Calculated properties

crystal; space group; case; functional; remark; result; expt.
HfTi3Ni4Ga2Bi2; C2, monoclinic; -; DFT-PBEsol; -; "orientationally averaged effective hole mass (harmonic average) 0.904 m_0; formation energy referenced to the I-42d phases of Hf2Ni2GaBi and Ti2Ni2GaBi 7.145 meV atom⁻¹"; -
BaAl2S2Se2; Cccm, orthorhombic; neutral selenium vacancy (V_Se), relative to the pure elements, supercell of 42 atoms; DFT (r2SCAN); -; formation energy E_f 3.7 eV; -
zinc-blende GaN; -; -; hybrid DFT (HSE06); -; mean atomic volume 11 Å^3/atom; GaN (P63mc): volume = 11.52 Å³/atom (diffraction)
Pt5S2Se6Te2; Cm, monoclinic; -; r2SCAN+D3(BJ); -; N(E) within ~0.4 eV of E_F 0.232 states/eV per atom; -
MnB; I41/amd; -; DFT (r2SCAN); -; "N(E) within ~0.4 eV of E_F 0.336 states/eV per atom; spin polarization P close to the Fermi level -0.73 %; highest spin moment of any atom 2.337 μB"; -
Ba3RhC3N3; P63/m; Al substituting for C, 1 in 12; AM05; doubtful: it includes the strain energy of another functional's geometry; substitutional energy 1.8 eV; -
PtSnTe; Pca21, orthorhombic; -; DFT-PBEsol; -; Debye temperature from elastic constants 268.0 K; -
Y4Hf2AsP5; C2/m, monoclinic; -; PET-OMat-S (machine-learned potential); -; "shear modulus (VRH average) 65.17 GPa; isotropic Young's modulus in the Voigt–Reuss–Hill (VRH) scheme 160.1 GPa; maximum zone-centre phonon frequency ω_max of the modelled cell 329.6 cm-1; formation energy referenced to the P-3m1 phases of Y2HfP3 and Y2HfAs3 -0.613 meV atom⁻¹; polycrystalline Poisson's ratio ν (Hill average) 0.228; longitudinal sound speed in the polycrystalline material 5.481 km s⁻¹"; -
TaWS2Se2; -; antimony atom occupying a selenium lattice site (Sb_Se) (next to 1 Ta and 2 W) in a sheet, sublattice concentration 1/12; LDA (VWN); -; N(E) within ~0.4 eV of E_F 0.446 states/eV per atom; -
Ca2CoTeO6; P21/c, monoclinic; -; DFT (r2SCAN); doubtful: the cell isn't fully relaxed; E_f -2.1 eV/atom; -
Sc2Ga2GeO8; C2/m, monoclinic; neutral native scandium interstitial (Sc_i), relative to the pure elements, supercell of 26 atoms; AM05; doubtful: it includes the strain energy of another functional's geometry; formation energy E_f -0.8 eV; -
Cs2Fe2TeI7; P1, triclinic; intermediate defect pair; DFT-PBEsol; not the ground state; "lattice constant a 7.173 angstrom; unit cell dimension b 8.133 angstrom; lattice parameter c 18.17 angstrom; minimum Te–Te separation 2.773 angstrom"; -
Li2In2STe3; C2; neutral In vacancy, 32-atom cell, from the pure elements; MACE-MPA-0 (machine-learned potential); -; formation energy E_f 3.0 eV; -
CaAg2Zn2(100) surface; I4/mmm, tetragonal; thickness t = 4.2 Å; r2SCAN+D3(BJ); doubtful: it includes the strain energy of another functional's geometry; surface energy 1.1 J/m^2; -
IrNiCu4; P4/mmm, tetragonal; -; HSE03; -; calculated energy gap 0.0 eV; -
Ti2Rh(110) surface; I4/mmm, tetragonal; thickness t = 10.7 Å; DFT-PBEsol; -; N(E) within ~0.2 eV of E_F 1.089 states/eV per atom; -
Sr6PdZn; P-31c, trigonal; silver atom occupying a palladium lattice site (Ag_Pd), sublattice concentration 1/4; DFT-PBEsol; -; N(E) within ~0.4 eV of E_F 0.967 states/eV per atom; -
IrRhNi2(100) surface; I-4m2, tetragonal; thickness t = 5.4 Å; DFT-PBEsol; -; N(E) within ~0.2 eV of E_F 1.845 states/eV per atom; -
Sr2Pd2Zn3(010) surface; C2/m, monoclinic; thickness t = 10.3 Å; hybrid DFT (HSE06); -; N(E) within ~0.2 eV of E_F 0.376 states/eV per atom; -
La3SnSb2; Immm, orthorhombic; neutral tin on the antimony site (Sn_Sb), relative to the pure elements, supercell of 30 atoms; DFT-PBEsol; -; formation energy E_f 1.3 eV; -
IrAgCu6; P4/mmm, tetragonal; magnesium atom occupying a silver lattice site (Mg_Ag), sublattice concentration 1/4; DFT (LDA); -; N(E) within ~0.4 eV of E_F 0.548 states/eV per atom; -
RuO2; Pa-3, cubic; aluminum atom occupying a ruthenium lattice site (Al_Ru), sublattice concentration 1/8; DFT (r2SCAN); -; N(E) within ~0.4 eV of E_F 0.529 states/eV per atom; -
popovite (Cu5As2O10); -; -; DFT (r2SCAN); -; "lattice constant a 5.151 angstrom; unit cell dimension b 6.204 angstrom; lattice parameter c 6.305 angstrom"; -
Ca2RuRh3Si4; P-4m2; Au substituting for Rh (site 2 of 3), 1 in 12; hybrid DFT (HSE06); -; N(E) within ~0.4 eV of E_F 0.289 states/eV per atom; -